Q: What does EAM (force field) give for intermetallic Pd4Au5 (space group #139)?
A: The volume is 16.0 Å³ per atom.

Q: What does HSE06+D3(BJ) give for C7H12Cl6N6O6 (space group C2) (at 3 GPa)?
A: The volume is 10.4 Å³ per atom.
As measured, C7H12Cl6N6O6 (C2) at ambient pressure has a volume of 12.30 Å³/atom (295 K, diffraction).

Q: What does DFT (r2SCAN) give for CrRu2Ir6 (space group C2/m)?
A: The volume is 13.8 Å³ per atom.

Task: estimate the r2SCAN+D3(BJ) result for Ti2Se3Te (space group #187).
Answer: volume 23.2 Å³ per atom

Task: estimate the DFT (PBEsol) result for Cu2ZnSiS3Te (space group Cc).
Answer: volume 19.6 Å³ per atom

Q: What does SevenNet-0 (machine-learned potential) give for the beryllium mercury telluride BeHg3Te4 (space group #121)?
A: The volume is 32.5 Å³ per atom.

Task: estimate the HSE06+D3 result for InSeCl7 (space group P1) (at 4 GPa).
Answer: volume 24.2 Å³ per atom

Task: estimate the hybrid DFT (HSE06) result for TaAl2 (space group P6422).
Answer: volume 16.7 Å³ per atom

Q: What does DFT (PBEsol) give for intermetallic Mg3Y3PtCu2 (space group #189) (at 8 GPa)?
A: The volume is 19.0 Å³ per atom.

Q: What does DFT (PBEsol) give for intermetallic CaMg5Ga2 (space group #71)?
A: The volume is 22.6 Å³ per atom.

Q: What does DFT (r2SCAN) give for MgCu2TiS4 (space group I-4)?
A: The volume is 19.6 Å³ per atom.

Task: estimate the hybrid DFT (HSE06) result for intermetallic Mg5Cd (space group #38).
Answer: volume 22.3 Å³ per atom